DFT results

Within HSE, Si4ON4H2 (Cmc21) is found to have a computed smallest direct gap of 6.39 eV.
Ca9Y2O12 (Cmcm, orthorhombic) was studied in HSE, where its computed smallest direct gap equals 5.42 eV, its theoretical density equals 3.79 g/cm3 and its formation energy with respect to competing phases equals 29 meV/atom.
nantokite (CuCl) was studied in r²SCAN, where its computed smallest direct gap equals 0.96 eV. Measurements on it find a band gap of 3.39 eV (γ).
Within HSE, Mg2S2Cl3 (P-1, triclinic) is found to have a computed smallest direct gap of 3.16 eV.
Within HSE, chalcopyrite ZnSiAs2 (I-42d) is found to have a computed smallest direct gap of 1.79 eV, a computed electronic band gap E_g with SOC included of 1.72 eV, a theoretical density of 4.66 g/cm3 and a formation energy with respect to competing phases of -92 meV/atom. Experiment gives it a smallest direct gap of 2.12 eV (chalcopyrite, 300 K, A transition, pseudodirect material), a band gap of 1.7 eV (chalcopyrite, 300 K, direct) and a density of 4.7 g/cm³ (chalcopyrite).
Within HSE, Al2SiO5 (C2/c) is found to have a computed smallest direct gap of 8.00 eV, a theoretical density of 4.01 g/cm3 and a formation energy with respect to competing phases of 92 meV/atom. As measured, Al2SiO5 (Pnma) has a band gap of 9.1 eV (single crystal, XPS valence edge plus core-level electron energy loss onset). As measured, Al2SiO5 (andalusite, Pnnm) has a density of 3.16 g/cm³ (specific gravity of mineral).
Within HSE, Li2BeS2 (Ibam) is found to have a computed smallest direct gap of 5.03 eV.
Cs2NaGaF6 (Fm-3m, cubic) was studied in PBE0, where its computed smallest direct gap equals 9.19 eV and its theoretical density equals 4.68 g/cm3.
SbTe2F6 (P-1) was studied in HSE, where its computed smallest direct gap equals 1.54 eV.
Within r2SCAN0, CaO (Pm-3m, cubic) is found to have a computed smallest direct gap of 5.93 eV, a theoretical density of 3.86 g/cm3 and a formation energy with respect to competing phases of 486 meV/atom. As measured, CaO (Fm-3m) has a smallest direct gap of 7.08 eV (assigned to Γ though others put the least direct gap at X, at an unstated temperature). As measured, CaO (cubic, Fm-3m) has a density of 3.4 g/cm³ (293 K).
Within HSE, ordered MoSe0.5S1.5 (P6_3/mmc, hexagonal) is found to have a computed smallest direct gap of 1.92 eV and a computed electronic band gap E_g with SOC included of 1.37 eV. Measurements on MoSe0.5S1.5 (alloy, P63/mmc) find an optical gap of 1.79 eV (1 layer, photoluminescence).
Within HSE, Bi5SbO8(NO3)4 (P2, monoclinic) is found to have a computed smallest direct gap of 3.42 eV and a computed electronic band gap E_g with SOC included of 2.78 eV.
Within HSE, HfTaN3 (Ibca, orthorhombic) is found to have a computed smallest direct gap of 1.68 eV and a computed electronic band gap E_g with SOC included of 1.67 eV.
Within HSE, LuBi(BO3)2 (R-3) is found to have a computed smallest direct gap of 5.37 eV.
GeOsS (P212121) was studied in HSE, where its computed smallest direct gap equals 1.91 eV and its computed electronic band gap E_g with SOC included equals 1.46 eV.
Within HSE, Re2O7 (P2_1/m, monoclinic) is found to have a computed smallest direct gap of 4.17 eV.